Calculated properties

Al3Ti (space group I4/mmm, #139), (100) surface plane, axes: 3.8 × 3.8 × 8.6 Å by rev-vdW-DF2 (remark: not checked against measurements) → work function 4.53 eV
Pt2Si (space group I4/mmm, #139), (110) surface plane, outer planes as cut: Pt2/Si/Pt2/Si at depths of 0.0/1.4/2.8/4.2 Å, axes: 4.0 × 4.0 × 6.0 Å by optB88-vdW//rev-vdW-DF2 (remark: not checked against measurements) → work function 5.60 eV; vs lab value: Pt2Si (I4/mmm): work function 5.6 eV (approximate mid-value of reported values)
Cu(110) under 3% of biaxial tension by DFT (PBEsol) → work function 4.54 eV
O-covered Mo(110) (0.50 ML, threefold sites, 2×1) by PBEsol on r2SCAN+rVV10 geometries → work function 5.16 eV
VSi2 (space group P6222, #180), (10-12) surface plane, outer planes as cut: V/VSi/Si/Si2 at depths of 0.0/0.4/0.8/1.2 Å by RPBE//rev-vdW-DF2 (remark: not checked against measurements) → work function 3.93 eV; vs lab value: VSi2 (P6222): work function 3.2 eV (298 K)
Ni2Si (space group Pnma, #62), (111) surface plane, outer planes as cut: Ni/Ni/Ni/Ni at depths of 0.0/0.2/0.3/0.5 Å, axes: 5.0 × 3.7 × 7.0 Å by RPBE//rev-vdW-DF2 (remark: not checked against measurements) → work function 4.56 eV; vs lab value: Ni2Si (Pnma): work function 4.79 eV (polycrystal)
CuAl2 (space group I4/mcm), (100) surface, outer planes as cut: Cu2/Al2/Al2/Cu2 at depths of 0.0/1.0/2.1/3.0 Å, axes: 6.0 × 6.0 × 4.9 Å by r2SCAN+rVV10//rev-vdW-DF2 (remark: not checked against measurements) → work function 4.40 eV
ZrSi2 (space group Cmcm, #63), (131) surface plane, outer planes as cut: Zr/Si/Si/Zr at depths of 0.0/0.1/1.9/2.0 Å, axes: 3.7 × 14.8 × 3.7 Å by r2SCAN+rVV10//rev-vdW-DF2 (remark: not checked against measurements) → work function 3.39 eV; vs lab value: ZrSi2 (Cmcm): work function 3.9 eV
bare TiC(100) by rev-vdW-DF2 → work function 4.66 eV
NiSi2 (space group Fm-3m), (100) surface, outer planes as cut: Si2/Ni/Si2/Ni at depths of 0.0/1.4/2.7/4.1 Å by RPBE//rev-vdW-DF2 (remark: not checked against measurements) → work function 4.70 eV; vs lab value: NiSi2 (Fm-3m): work function 5.03 eV
Pd2Si (space group P-62m, #189), (10-10) surface plane, outer planes as cut: Si/Pd/Pd/Si at depths of 0.0/0.3/1.5/1.9 Å by r2SCAN+rVV10//rev-vdW-DF2 (remark: not checked against measurements) → work function 4.83 eV; vs lab value: Pd2Si (P-62m): work function 5.1 eV (approximate mid-value of reported values)
Pt(111) covered by one pseudomorphic Ag monolayer by RPBE (remark: the added element's arrangement is assumed) → work function 4.47 eV
Al (space group Fm-3m, #225), (354) surface plane, miscut from (111), without reconstruction by LDA on rescaled PBEsol geometries (remark: not checked against measurements) → work function 4.29 eV; vs lab value: Al (Fm-3m): work function 4.25 eV
Pb (space group Fm-3m, #225), (111) surface plane, no reconstruction by RPBE on rescaled PBEsol geometries (remark: not checked against measurements) → work function 3.59 eV; vs lab value: work function 3.8 eV ((111) face, 78 K, constant-current STS of field emission resonances)
Mo5Si3 (space group I4/mcm), (110) surface, outer planes as cut: Mo2/Mo2Si2/Mo2/Si at depths of 0.0/1.4/2.7/3.6 Å, axes: 9.7 × 9.7 × 4.9 Å by r2SCAN+rVV10//rev-vdW-DF2 (remark: not checked against measurements) → work function 3.84 eV
NiAl (space group Pm-3m, #221), (3 -1 1) face, unreconstructed, vicinal to Al-ended (100), third lowest-energy edge termination in PBEsol at midway chemical potentials, whose least coordinated atom is Al with 4 neighbours, with 1 more Al atom per period than the crystal and its terraces would have by DFT (PBEsol) (remark: not checked against measurements) → work function 4.41 eV
CoSi2, (223) surface plane, fluorite structure, unreconstructed, stoichiometric, vicinal to (111), terraces terminated by a complete Si-Co-Si trilayer, second most stable edge termination in PBEsol at mid-range chemical potentials, lowest-coordinated atom 5-fold Si by DFT (PBEsol) (remark: not checked against measurements) → work function 4.95 eV
PdAl (space group P213), (201) surface, outer planes as cut: Pd/Pd/Al/Al at depths of 0.0/0.2/0.4/0.7 Å by RPBE//rev-vdW-DF2 (remark: not checked against measurements) → work function 3.97 eV
Rh (space group Fm-3m, #225), (243) surface plane, miscut from (111), without reconstruction by DFT (PBEsol) (remark: not checked against measurements) → work function 4.92 eV; vs lab value: Rh (fcc, Fm-3m): work function 4.8 eV (photoelectric)
Al3Ta (space group I4/mmm, #139), (211) surface plane, outer planes as cut: Al/Al/Ta/Al at depths of 0.0/0.4/0.8/1.3 Å, axes: 3.8 × 3.8 × 8.6 Å by r2SCAN+rVV10//rev-vdW-DF2 (remark: not checked against measurements) → work function 4.59 eV; vs lab value: Al3Ta (phase not stated): work function 3 eV (1500 K, approximate)
Ru (space group P63/mmc, #194), (0 1 -1 12) face, miscut from (0001), without reconstruction by r2SCAN+rVV10 on rescaled PBEsol geometries (remark: not checked against measurements) → work function 4.91 eV
bare NiSi(010), in the setting Pnma, whose b is the shortest axis by r2SCAN+rVV10 (remark: the thin slab distorts; the surface is metastable, as it has a lower form) → work function 4.83 eV
TaSi2 (space group P6422, #181), (10-10) surface plane, outer planes as cut: Si2/Si/Ta2/Si at depths of 0.0/0.7/1.4/2.2 Å by optB88-vdW//rev-vdW-DF2 (remark: not checked against measurements) → work function 4.64 eV; vs lab value: TaSi2 (P6422): work function 4.75 eV
IrSi (space group Pnma, #62), (011) surface plane, outer planes as cut: Si2/Si2/Ir2/Ir2 at depths of 0.0/1.1/1.9/2.1 Å, axes: 5.6 × 3.3 × 6.3 Å by rev-vdW-DF2 (remark: not checked against measurements) → work function 4.74 eV; vs lab value: IrSi (Pnma): work function 5.08 eV (photoemission in UHV)
WSi2 (space group I4/mmm), (102) surface, outer planes as cut: Si/W/Si/Si at depths of 0.0/0.4/0.8/1.2 Å, axes: 3.2 × 3.2 × 7.9 Å by r2SCAN+rVV10//rev-vdW-DF2 (remark: not checked against measurements) → work function 4.78 eV; vs lab value: WSi2 (I4/mmm): work function 4.62 eV
Pd(111) by r2SCAN+rVV10 (remark: the slab's magnetism may be an artefact) → work function 5.29 eV
Ti(0001) under 3% of biaxial compression by RPBE (remark: the clean slab's structure differs between functionals) → work function 4.13 eV
Ir(111) covered by one pseudomorphic Cu monolayer by DFT (PBEsol) (remark: the added element's arrangement is assumed) → work function 4.92 eV
MoSi2, (320) surface plane, C11b structure, unreconstructed, vicinal to (110) by r2SCAN+rVV10 on rescaled PBEsol geometries (remark: not checked against measurements) → work function 4.47 eV
ZrAl3 (space group I4/mmm, #139), (101) surface plane, outer planes as cut: Zr/Al/Al/Al at depths of 0.0/0.5/1.0/1.5 Å, axes: 4.0 × 4.0 × 17.3 Å by rev-vdW-DF2 (remark: not checked against measurements) → work function 3.73 eV; vs lab value: ZrAl3 (phase not stated): work function 3.31 eV (1400 K, approximate)
MoP (space group P-6m2), (0001) surface, WC-type structure, 15.9 Å slab, with a stepped cut in a cell of 3.24 × 5.60 Å by r2SCAN meta-GGA → work function 5.45 eV
VAl3 (space group I4/mmm), (213) surface, outer planes as cut: Al/Al/Al/V at depths of 0.0/0.4/0.7/1.1 Å, axes: 3.8 × 3.8 × 8.3 Å by rev-vdW-DF2 (remark: not checked against measurements) → work function 4.56 eV